{"compound": "TiTa₂NbO₈", "space_group": "Immm, #71", "system": "+3% strain along the [100] axis, no transverse cell relaxation", "method": "r2SCAN", "⟨d_NN⟩ [Å]": 2.033, "shortest Nb nearest-neighbour distance [Å]": 2.063, "longest Nb–neighbour distance in the first coordination sphere [Å]": 2.069}
{"compound": "ordered Sc₀.₈Ga₀.₂N", "space_group": "R3̄m, #166", "method": "rSCAN", "calculated bandgap energy [eV]": 0.72}
{"compound": "cadmium thiogallate (CdGa₂S₄)", "method": "PBE", "remark": "without LO-TO splitting", "highest phonon wavenumber at q = 0 (without LO–TO splitting) [1/cm]": 341, "experimental value": "highest zone-centre phonon = 367 cm⁻¹ (infrared reflectivity)"}
{"compound": "B2 cobalt monoaluminide", "space_group": "Pm3̄m, #221", "method": "LDA", "electronic density of states near the Fermi level (within about 0.2 eV) [states/eV per atom]": 0.432, "average electron speed at the Fermi level [10⁵ m/s]": 3.239}
{"compound": "LaNi₂P₂", "space_group": "I4/mmm, #139", "system": "uniaxial strain ∥ [110]: -2%", "method": "SCAN", "remark": "doubtful: it relaxed to a cell whose proportions differ from the given one's by over 8%", "V/N [Å^3/atom]": 15.8, "experimental value": "unstrained LaNi2P2 (I4/mmm): volume = 15.47 Å³/atom (diffraction)"}
{"compound": "KFeCr₂O₈", "space_group": "C2/m, #12", "system": "-1% equibiaxial strain in (001)", "method": "PBE", "remark": "doubtful", "electron effective mass m* [m_0]": 1.09}
{"compound": "Ca₆CoNiTi₂O₁₂", "space_group": "R32, #155", "method": "SevenNet-l3i5 (machine-learned potential)", "V/N [Å^3/atom]": 12.3}
{"compound": "ordered GeSe₀.₅Te₀.₅", "space_group": "Pmn2₁, #31", "method": "HSE06", "calculated E_g^dir [eV]": 1.035}